{"compound": "CuIn2PSe2", "space_group": "I-4m2", "method": "PET-OMAD-S (machine-learned potential)", "volume [A^3/atom]": 24.5}
{"compound": "YPd5Te", "space_group": "P4/mmm", "method": "LDA", "volume [A^3/atom]": 17.4}
{"compound": "Ca₂MgTe₃", "space_group": "P-3m1, #164", "method": "SCAN", "volume [A^3/atom]": 30.3}
{"compound": "chalcopyrite ZnGeAs₂", "experiment": "volume 22.40 Å³/atom (diffraction)", "method": "LAK", "volume [A^3/atom]": 23.8}
{"compound": "Cs2HgTe2", "space_group": "I4/mmm", "method": "HSE06", "volume [A^3/atom]": 58.3}
{"compound": "LuTaO₄", "space_group": "I4₁/a, #88", "experiment": "LuTaO4 (P2/c): volume 11.92 Å³/atom (diffraction)", "method": "r2SCAN", "volume [A^3/atom]": 11.9}
{"compound": "ordered PbGeS₀.₅Te₁.₅", "space_group": "R3m, #160", "method": "LC-ωPBE", "volume [A^3/atom]": 29.4}
{"compound": "MgCdZnTeSe₂", "space_group": "C2, #5", "method": "PBEsol", "volume [A^3/atom]": 27.4}
{"compound": "KMg₂InSe₂S₂", "space_group": "Fmm2, #42", "method": "PBEsol", "volume [A^3/atom]": 26.8}
{"compound": "Ca₂AuP", "space_group": "Fm-3m, #225", "method": "MS2", "volume [A^3/atom]": 22.6}
{"compound": "ordered Si₁.₅Sn₀.₅C", "space_group": "Cm, #8", "method": "r2SCAN", "volume [A^3/atom]": 15.8}
{"compound": "2H-WSe₂", "experiment": "volume 20.26 Å³/atom (diffraction)", "method": "GFN1-xTB (tight binding)", "volume [A^3/atom]": 18.9}